Calculated properties

Q: What does r2SCAN+U give for CaAgCrCl₆ (space group P-31c)?
A: The heat of formation is -1.65 eV/atom.

Q: What does r2SCAN+rVV10 give for Rb₂NaIrBr₆ (space group P-3m1)?
A: The heat of formation is -1.31 eV/atom.

Q: What does r²SCAN give for Sc₅RuZn₄ (space group P4/mmm)?
A: The heat of formation is -0.47 eV/atom.

Task: estimate the r²SCAN result for Fe₂RuPt₉ (space group P4/mmm).
Answer: heat of formation -0.19 eV/atom

Task: estimate the r2SCAN+U result for Cs₄PuF₁₀ (space group C2/m).
Answer: heat of formation -3.01 eV/atom

Q: What does r²SCAN give for SrCaYBiO₆ (space group P222)?
A: The heat of formation is -2.63 eV/atom.

Q: What does r²SCAN give for CsRb₂Ga₃F₁₂ (space group R-3m)?
A: The heat of formation is -3.00 eV/atom.

Task: estimate the r²SCAN result for Pd₈Sb₂Se (space group C2/m).
Answer: heat of formation -0.33 eV/atom

Q: What does r²SCAN give for Zr2Au2In (space group P4/mbm)?
A: The heat of formation is -0.57 eV/atom.

Task: estimate the r²SCAN result for PdPt₅ (space group Cmmm).
Answer: heat of formation 0.00 eV/atom

Q: What does r²SCAN give for Ba₂Al₂Ge₃ (space group C2/m)?
A: The heat of formation is -0.53 eV/atom.

Task: estimate the r2SCAN+rVV10 result for Fr₂Cd₂Te₂S (space group C2/m).
Answer: heat of formation -0.97 eV/atom

Q: What does r²SCAN give for CaZn₆Ga₆ (space group Immm)?
A: The heat of formation is -0.09 eV/atom.

Q: What does r²SCAN give for LaUZn₂Sb₂O₂ (space group P4mm)?
A: The heat of formation is -1.75 eV/atom.

Q: What does r²SCAN give for Ca₃La (space group R-3m)?
A: The heat of formation is 0.03 eV/atom.

Task: estimate the r²SCAN result for ScIn₂ (space group Cmmm).
Answer: heat of formation -0.47 eV/atom

Q: What does r2SCAN+rVV10 give for InPS₄ (space group P-42c)?
A: The heat of formation is -0.43 eV/atom.

Task: estimate the r²SCAN result for La₅Mg₈Sn₈ (space group C2/m).
Answer: heat of formation -0.64 eV/atom

Task: estimate the r2SCAN+rVV10 result for ZrI₄ (space group C2/c).
Answer: heat of formation -1.06 eV/atom
When ZrI4 (phase not stated) is measured, the formation enthalpy is -1.006 eV/atom (298 K).

Q: What does r²SCAN give for VCo₅Ir₆ (space group Immm)?
A: The heat of formation is -0.09 eV/atom.

Task: estimate the r2SCAN+rVV10 result for K₆Na₃GaSb₄ (space group P6₃/mmc).
Answer: heat of formation -0.60 eV/atom

Q: What does r²SCAN give for Ba₂InSn₈ (space group P-1)?
A: The heat of formation is -0.29 eV/atom.

Task: estimate the r²SCAN result for Y2PdAl (space group Fm-3m).
Answer: heat of formation -0.61 eV/atom

Q: What does r²SCAN give for IrGa₃ (space group P4₂/mnm)?
A: The heat of formation is -0.38 eV/atom.
Experiment gives it a formation enthalpy of -165 kJ/mol, or -0.427 eV/atom (298 K, direct synthesis calorimetry).

Q: What does r2SCAN+rVV10 give for Rb3NaCe3Se8 (space group R-3m)?
A: The heat of formation is -1.69 eV/atom.

Q: What does r2SCAN+rVV10 give for RbAg2Sc3Te6 (space group C2/m)?
A: The heat of formation is -1.11 eV/atom.

Q: What does r2SCAN+rVV10 give for CaSnS₂ (space group P2₁/m)?
A: The heat of formation is -1.45 eV/atom.

Task: estimate the r2SCAN+U+rVV10 result for Rb₂CaNiCl₆ (space group R-3m).
Answer: heat of formation -2.04 eV/atom

Q: What does r2SCAN+rVV10 give for C₁₃H₉BF₂N₂S (space group Cc)?
A: The heat of formation is -0.28 eV/atom.

Task: estimate the r²SCAN result for HfRuGa₂ (space group P2₁/m).
Answer: heat of formation -0.51 eV/atom

Task: estimate the r²SCAN result for HoAu4 (space group I4/m).
Answer: heat of formation -0.65 eV/atom

Q: What does r²SCAN give for Ce₂NiIr (space group P2₁/m)?
A: The heat of formation is -0.58 eV/atom.